BaSrHf2O6 (space group I-42m); PBE; calculated bandgap 4.0 eV
hexagonal gallium(III) phosphide, +2.4% [11-20] uniaxial strain; PBE; atomic volume 21 A^3/atom; vs experiment: unstrained GaP (F-43m): volume = 20.24 Å³/atom (diffraction)